- STeW (R3m): PBE+D3(BJ) ρ_calc 9.344 g/cm³, nearest-neighbor distance averaged over all atoms 2.523 Å, lattice constant a 3.324 Å, unit cell dimension c 19.13 Å, mean distance d_avg of the 3 nearest atoms from the W site 2.424 Å
- aluminate sodalite Al6Ca4O12S: PBE ρ_calc 2.410 g/cm³, nearest-neighbor distance averaged over all atoms 1.904 Å, lattice constant a 9.096 Å, mean distance d_avg of the 3 nearest atoms from the Ca site 2.285 Å
- ordered Mg0.5Cd0.5Te (P-4m2): PBEsol ρ_calc 4.809 g/cm³, nearest-neighbor distance averaged over all atoms 2.794 Å, lattice constant a 4.582 Å, unit cell dimension c 6.444 Å, mean distance d_avg of the 4 nearest atoms from the Cd site 2.815 Å
- Mo3Ti (Cmmm): r²SCAN ρ_calc 8.835 g/cm³, nearest-neighbor distance averaged over all atoms 2.710 Å, lattice constant a 3.157 Å, length of lattice vector b 4.516 Å, unit cell dimension c 8.854 Å, mean distance d_avg of the 8 nearest atoms from the Ti site 2.745 Å
- CsHf2O6Y (P4/mmm): PBE ρ_calc 7.928 g/cm³, nearest-neighbor distance averaged over all atoms 2.215 Å, lattice constant a 4.135 Å, unit cell dimension c 8.265 Å, mean distance d_avg of the 12 nearest atoms from the Cs site 3.106 Å
- ordered Cd0.5Zn0.5P2 (F222): PBE ρ_calc 4.002 g/cm³, nearest-neighbor distance averaged over all atoms 2.325 Å, lattice constant a 4.359 Å, length of lattice vector b 10.39 Å, unit cell dimension c 11.06 Å, mean distance d_avg of the 4 nearest atoms from the P site 2.388 Å
- Mg10PbTl (C2): r²SCAN ρ_calc 3.942 g/cm³, nearest-neighbor distance averaged over all atoms 3.160 Å, lattice constant a 10.88 Å, length of lattice vector b 5.533 Å, unit cell dimension c 9.571 Å, angle between the a and c axes of the conventional cell 106.8 deg
- AgNiP (Pnma): PBE ρ_calc 7.739 g/cm³, nearest-neighbor distance averaged over all atoms 2.432 Å, lattice constant a 6.492 Å, length of lattice vector b 3.896 Å, unit cell dimension c 6.704 Å, mean distance d_avg of the 13 nearest atoms from the Ag site 2.847 Å
- MnP-type nickel monosilicide (Pnma): LDA ρ_calc 6.220 g/cm³, nearest-neighbor distance averaged over all atoms 2.247 Å, lattice constant a 5.084 Å, length of lattice vector b 3.332 Å, unit cell dimension c 5.470 Å, mean distance d_avg of the 10 nearest atoms from the Ni site 2.444 Å [observed: density = 5.92 g/cm³, a = 5.178, b = 3.331 Å (orthorhombic Pnma, Pnma setting, powder XRD, on the paper's own axes)]
- tin diselenide (I4/m): PBEsol ρ_calc 4.973 g/cm³, nearest-neighbor distance averaged over all atoms 2.687 Å, lattice constant a 13.76 Å, unit cell dimension c 3.904 Å, mean distance d_avg of the 3 nearest atoms from the Se site 2.710 Å [observed: SnSe2 (trigonal, P-3m1): density = 6.01 g/cm³]
- Al4As3Ga3P4 (R3m): PBE ρ_calc 3.589 g/cm³, nearest-neighbor distance averaged over all atoms 2.406 Å, lattice constant a 3.962 Å, unit cell dimension c 67.98 Å, mean distance d_avg of the 4 nearest atoms from the Ga site 2.428 Å
- ordered GeS1.5Se0.5 (P3m1): PBE+D3(BJ) ρ_calc 4.439 g/cm³, nearest-neighbor distance averaged over all atoms 2.446 Å, lattice constant a 3.454 Å, unit cell dimension c 23.20 Å, mean distance d_avg of the 6 nearest atoms from the Ge site 2.456 Å
- HfO6Pb2Sn (P4/mmm): r²SCAN ρ_calc 9.729 g/cm³, nearest-neighbor distance averaged over all atoms 2.211 Å, lattice constant a 4.110 Å, unit cell dimension c 8.159 Å, mean distance d_avg of the 6 nearest atoms from the Hf site 2.055 Å
- CO4Si (F-43m): PBEsol ρ_calc 2.136 g/cm³, nearest-neighbor distance averaged over all atoms 1.406 Å, lattice constant a 6.866 Å, mean distance d_avg of the 4 nearest atoms from the C site 1.366 Å
- Al2NP (Cm): PBEsol ρ_calc 2.788 g/cm³, nearest-neighbor distance averaged over all atoms 2.029 Å, lattice constant a 12.64 Å, length of lattice vector b 3.489 Å, unit cell dimension c 6.011 Å, angle between the a and c axes of the conventional cell 117.2 deg
- hcp aluminum: PBEsol ρ_calc 2.737 g/cm³, nearest-neighbor distance averaged over all atoms 2.832 Å, lattice constant a 2.832 Å, mean distance d_avg of the 12 nearest atoms from the Al site 2.850 Å [observed: Al (phase not stated): density = 2.7 g/cm³ (4.2 K, 99.7% purity)]
- CoIrRhTa (Pmmm): PBE ρ_calc 15.83 g/cm³, nearest-neighbor distance averaged over all atoms 2.699 Å, lattice constant a 3.785 Å, length of lattice vector b 3.849 Å, unit cell dimension c 3.852 Å, mean distance d_avg of the 12 nearest atoms from the Rh site 2.707 Å
- In2GaP3 (C2221): PBE ρ_calc 4.442 g/cm³, nearest-neighbor distance averaged over all atoms 2.459 Å, lattice constant a 5.819 Å, length of lattice vector b 17.38 Å, unit cell dimension c 5.800 Å, mean distance d_avg of the 4 nearest atoms from the P site 2.516 Å
- MnSO4 (Cmcm), spins alternating (001) planes: r²SCAN ρ_calc 3.485 g/cm³, nearest-neighbor distance averaged over all atoms 1.577 Å [observed: MnSO4 (α, Cmcm): density = 3.47 g/cm³ (X-ray density, from lattice constants)]
- HgMnS2 (P3m1): PBE ρ_calc 5.396 g/cm³, nearest-neighbor distance averaged over all atoms 2.485 Å, lattice constant a 4.127 Å, unit cell dimension c 13.34 Å, mean distance d_avg of the 4 nearest atoms from the Hg site 2.581 Å
- Ge2HfO8Zr (I-4m2): PBEsol ρ_calc 6.440 g/cm³, nearest-neighbor distance averaged over all atoms 1.812 Å, lattice constant a 6.690 Å, unit cell dimension c 6.257 Å, mean distance d_avg of the 4 nearest atoms from the Ge site 1.751 Å
- NiPtS2 (P-3m1): PBEsol ρ_calc 9.125 g/cm³, nearest-neighbor distance averaged over all atoms 2.415 Å, lattice constant a 3.553 Å, unit cell dimension c 5.290 Å, mean distance d_avg of the 8 nearest atoms from the Ni site 2.452 Å
- Co5Mn2Pt (P4/mmm): PBEsol ρ_calc 11.50 g/cm³, nearest-neighbor distance averaged over all atoms 2.421 Å, lattice constant a 2.507 Å, mean distance d_avg of the 12 nearest atoms from the Pt site 2.589 Å
- VWC2 (R-3m): PBEsol ρ_calc 11.25 g/cm³, nearest-neighbor distance averaged over all atoms 2.107 Å, lattice constant a 3.005 Å, unit cell dimension c 14.66 Å, mean distance d_avg of the 6 nearest atoms from the V site 2.091 Å